{"formula": "Zn6Mn5Ge3N14", "sg": "P1", "xc": "r2SCAN meta-GGA", "bulk modulus B0 [GPa]": 166}
{"formula": "mixed-valence perovskite CsAuCl3", "xc": "r²SCAN+rVV10", "cell volume per atom [A^3/atom]": 29, "observed": "volume = 30.49 Å³/atom (diffraction)"}
{"formula": "Ni4Ga3Ge", "sg": "Im-3m", "xc": "r2SCAN meta-GGA", "bulk modulus B0 [GPa]": 166}
{"formula": "Tl2In4SnSe8", "sg": "P4", "xc": "a learned potential, harmonic, on a structure that the potential relaxed and DFT didn't", "lowest zone-center optical phonon frequency (MLIP, imaginary shown as negative) [cm⁻¹]": 23, "MLIP highest zone-center phonon frequency without the non-analytical correction [cm⁻¹]": 244, "lowest vibrational wavenumber among modes that double the unit cell (machine-learned force field, negative when imaginary) [cm⁻¹]": 10, "frequency of the most unstable phonon mode with a machine-learned interatomic potential (negative, or 0 if all modes are stable) [cm⁻¹]": 0, "maximum phonon frequency (machine-learning potential) [cm⁻¹]": 244, "first moment of the normalised phonon DOS from a machine-learned potential [cm⁻¹]": 114}
{"formula": "Ni5PdS4", "sg": "C2", "case": "(100)-oriented surface, spin polarisation off", "xc": "r2SCAN meta-GGA", "specific surface energy [J/m^2]": 0.8}
{"formula": "ZrWRe2N6", "sg": "Ama2", "xc": "r2SCAN meta-GGA", "computed Eg [eV]": 0.1}
{"formula": "Tm2ZrO5", "sg": "C2/m", "xc": "r²SCAN0", "E_f [eV atom⁻¹]": -3.9}
{"formula": "Si4C3", "sg": "I213", "case": "(321)-oriented surface", "xc": "r2SCAN meta-GGA", "remark": "may be polar", "specific surface energy [J/m^2]": 2.2}
{"formula": "Ca2GaON", "sg": "P4/nmm", "case": "spin-orbit: if heavy", "xc": "r2SCAN meta-GGA", "phonon contribution to the resistivity at T = 300 K along the best-conducting axis [μΩ-cm]": 12.62, "maximum-to-minimum directional resistivity ratio": 286.70, "phonon-limited resistivity at 77 K from the Ziman formula (r2SCAN, including any spin-orbit correction) [μΩ-cm]": 2.96, "temperature coefficient of the phonon-limited resistivity at 300 K (r2SCAN, with any spin-orbit correction) [% per K]": 0.378, "Drude momentum relaxation time of electrons at 300 K in r2SCAN, with any spin-orbit coupling correction included [fs]": 23.5, "ωp (r2SCAN + SOC correction, if any) [eV]": 3.32}
{"formula": "Cs2TlCuO2", "sg": "C2/c", "xc": "r²SCAN+U", "bulk modulus B0 [GPa]": 23}
{"formula": "Mg2Cu6Si3", "sg": "Ibam", "xc": "r²SCAN, from the Fermi surface", "mean free-carrier plasma frequency ωpl [eV]": 3.86}
{"formula": "LiSnB6", "sg": "Cmce", "xc": "Meep, on r²SCAN+rVV10 with the gap of HSE06", "metalens zone efficiency at 633 nm [%]": 80}